{"formula": "Li3Bi2ScS6", "sg": "C2/m", "xc": "r²SCAN", "hole effective mass at 9° from the a axis [mₑ]": 0.19, "hole effective mass at 9 degrees from the direction perpendicular to the ab plane [mₑ]": 0.89, "effective mass of holes in the b direction [mₑ]": 1.1}
{"formula": "CuCoOS", "sg": "P21/m", "xc": "r²SCAN", "Fermi-level density of states [per eV per atom]": 0.30}
{"formula": "MnNbO4", "sg": "I-4m2", "xc": "r²SCAN+U", "mean atomic volume [A^3/atom]": 12.3}
{"formula": "RbGdMnSe3", "sg": "Cmcm", "xc": "HSE", "theoretical min. direct gap [eV]": 2.98}
{"formula": "Ta", "sg": "Pm-3n", "xc": "r²SCAN", "mean atomic volume [A^3/atom]": 18.5, "lab value": "Ta (P-421m): volume = 18.44 Å³/atom (295 K, diffraction)"}
{"formula": "Zr2RuRh", "sg": "P4/mmm", "xc": "r²SCAN", "Zr 4d partial density of states at the Fermi level per eV per Zr atom": 0.61, "Ru 4d partial density of states at the Fermi level per eV per Ru atom": 0.55, "Rh 4d partial density of states at the Fermi level per eV per Rh atom": 0.68}
{"formula": "hexagonal MnScO3", "xc": "r²SCAN+U", "me* in the ab plane [mₑ]": 0.88, "electron effective mass along c [mₑ]": 7.5}
{"formula": "K4HfO4", "sg": "P-1", "xc": "HSE", "theoretical Eg [eV]": 4.36}
{"formula": "Rh2S2IBr", "sg": "Cm", "xc": "r²SCAN+rVV10", "mean atomic volume [A^3/atom]": 22.6}
{"formula": "Sc2Fe3Ru", "sg": "P63/mmc", "xc": "r²SCAN", "E_f [eV per atom]": -0.26}
{"formula": "YNiRhIn", "sg": "F-43m", "xc": "r²SCAN", "unscreened plasma frequency [eV]": 5.05, "root mean square (RMS) electron velocity on the Fermi surface [×10⁵ m/s]": 4.40, "ρ·λ [×10⁻¹⁶ Ω m²]": 10.0, "spin polarization of the current [%]": 35}
{"formula": "SrIn2F6", "sg": "C2/c", "xc": "r²SCAN shifted to the HSE06 gap", "index of refraction along b at a wavelength of 589 nm": 1.54, "c-axis refractive index at 589 nm": 1.54, "index of refraction for 589 nm light polarized perpendicular to the bc-plane": 1.68}
{"formula": "Sc3PtO", "sg": "Cmcm", "xc": "r²SCAN", "compression modulus [GPa]": 128}
{"formula": "Ba4InNb3O12", "sg": "Im-3m", "xc": "HSE", "maximum absolute site-projected moment within Nb spheres [μB]": 0.38}
{"formula": "YTeO3(NO3)", "sg": "Cmce", "xc": "r²SCAN+rVV10", "mean atomic volume [A^3/atom]": 14.2}
{"formula": "Sc6Ir7Al16", "sg": "Fm-3m", "xc": "r²SCAN", "Fermi-level density of states [per eV per atom]": 0.47}